crystal  space group  theory  result  measured
Ti₇Fe₉Si₂  R-3m  PBE  density 6.32 g/cm³; energy above competing phases 90 meV/atom; cohesive energy 5.47 eV/atom; states at Fermi level 0.60 per eV per atom  -
Hf₂CoCuSn₂  P3m1  r2SCAN  energy of formation -0.36 eV per atom  -
KMn₄O₈  C2/m  HSE06  calculated least direct gap 2.51 eV; density 3.42 g/cm³  -
TaTe₄  P4/mcc  r2SCAN  net moment 0.00 μB per atom  -
KLiMgTe2  I-4m2  HSEsol  net moment 0.00 μB per atom  -
LaMnC2  Pmc21  r2SCAN  energy of formation -0.29 eV per atom  -
TiFeCoGa  F-43m  r2SCAN  shear modulus 137 GPa; Young's modulus 339 GPa  -
Mg₂SiS₄  I-4  HSE06  calculated least direct gap 4.34 eV  -
FeNb₃Se₆  P6₃22  r2SCAN  volume 20.4 Å³ per atom  -
YFe₃  Pm-3m  r2SCAN  largest atomic moment 2.64 μB; magnetisation 1.27 T; size of the spin polarisation at Fermi level 86 %; lead of parallel spins over the best other order 58 meV per magnetic atom  YFe3 (R-3m): ordered moment 1.77 μB (polycrystal, for Fe, 2 K, mean over Fe sites), saturation moment per atom 1.25 μB
tetragonal double perovskite Sr₂CdWO₆  -  HSE06  calculated least direct gap 4.63 eV  -
VFeNi₂  P4/mmm  r2SCAN  net moment 0.22 μB per atom  -